Within HSE06, Sn₂GeS₃ (Pnma, No. 62) is found to have a computed energy band gap of 1.0 eV.
Ru₅W₂SiB₂ (P4/mbm, No. 127) was studied in r2SCAN, where its cell volume per atom equals 12 Å³/atom.
Lu3Nb2WO12 (P-1) was studied in r2SCAN, where its crystallographic density Dx equals 8.22 g cm⁻³, its E_hull (compound itself excluded from the hull) equals 51 meV atom⁻¹ and its atomisation energy per atom equals 7.00 eV atom⁻¹.
Within r2SCAN, thallium molybdate (C2, No. 5) is found to have a cell volume per atom of 20 Å³/atom. In the lab, Tl2MoO4 (P-3m1) shows a volume of 19.68 Å³/atom (350 K, diffraction).
Within SCAN, Li3Mg2Zn2NbS8 (P-4) is found to have a formation energy from the elements of -1.3 eV atom⁻¹.
Within DD-r2SCANH with spin-orbit coupling, K3TlNbO3F3 (I4mm) is found to have a computed energy band gap of 4.4 eV.
Within r2SCAN, Bi₄GeS₈ (F4̄3m, No. 216) is found to have a cell volume per atom of 28 Å³/atom.
Co₂₄CsGe₂₆ (Pm, No. 6) was studied in r2SCAN (remark: the magnetic order is undecided), where its highest magnetic moment on any atom equals 1.17 μ_B, its net magnetization equals 0.04 T and its unsigned degree of spin polarisation at EF equals 78 %.